Compound, Symmetry, System, Functional, Volume [Å³ per atom], measured
CeHg₂In₃Rh, "P-4m2, tetragonal", -, PBEsol, 22.8, -
Li₂NbO₆Ta, "R3, rhombohedral", "biaxial ε∥ = +1.5%, (11-20) plane", CHGNet 0.3.0 (machine-learned potential), 11.2, -
Mg₂O₆TiZr, "P4/mmm, tetragonal", -, PBEsol, 12.3, -
CuRb₅Se₃, "P-62m, hexagonal", "biaxial ε∥ = +1%, (11-20) plane", r2SCAN, 40.5, -
Ba2TaSnO6, P4/mmm, -, SevenNet-0 (machine-learned potential), 14.7, -
TaNbO5, Pm, +1% biaxial strain in the (001) plane, PBEsol, 14.0, -
CdO₃Sn, "R32, rhombohedral", -, SevenNet-0 (machine-learned potential), 13.5, -
Cu₆Ir₃Pt, "P-6m2, hexagonal", under 6 GPa pressure, SevenNet-0 (machine-learned potential), 13.1, -
Mo₂Ti, "Fmmm, orthorhombic", +2% strain applied along the [010] axis, EAM (force field), 16.3, -
RuCo3Si8, C2/m, at 1.5 GPa, MACE-MPA-0 (machine-learned potential), 13.4, -
AlGa₃S₆, "Cm, monoclinic", -, PBE, 19.6, -
β-CSi, -, +3% strain applied along the [110] axis, PW91, 10.8, unstrained CSi (F-43m): volume 10.35 Å³/atom (diffraction)
Cu₂La₂O₆Pb, "I4/mmm, tetragonal", -, PBEsol, 13.3, -
NiPdSi2, P21, +4.5% biaxial strain in the (100) plane, PET-OMat-S (machine-learned potential), 13.5, -
AlGa₂ScSe₆, "R3, rhombohedral", -, MACE-MPA-0 (machine-learned potential), 22.9, -
Hf₃O₈Zr, "Amm2, orthorhombic", -, PET-OMAD-S+D3(BJ) (machine-learned potential), 10.7, -
Bi₂O₆W, "Cmce, orthorhombic", -, PET-MAD-S 1.6 (machine-learned potential), 13.5, "Bi2O6W (Pca21): volume 13.53 Å³/atom (296 K, diffraction)"
CdSe₃Te₃Zn₅, "P3m1, trigonal", -, Stillinger-Weber (force field), 26.3, -
SiO2, Pna21, +2.4% uniaxial strain along [010], PBEsol, 15.6, unstrained SiO2 (P3221): volume 13.03 Å³/atom (diffraction)
Fe₃Mn₂Pt₃, "Pmm2, orthorhombic", -, PET-OMat-S (machine-learned potential), 12.4, -
ZnHfP2, R3m, at 1 GPa, PBEsol, 21.7, -
LuO₆Sc₂Y, "P4/mmm, tetragonal", -, PBE, 12.8, -
TiTa2Si6, C222, -, PET-MAD-S 1.6 (machine-learned potential), 14.1, -
Cl₄CuGa, "C2/m, monoclinic", -, MACE-MPA-0+D3(BJ) (machine-learned potential), 22.4, "Cl4CuGa (P-42c): volume 24.90 Å³/atom (288 K, diffraction)"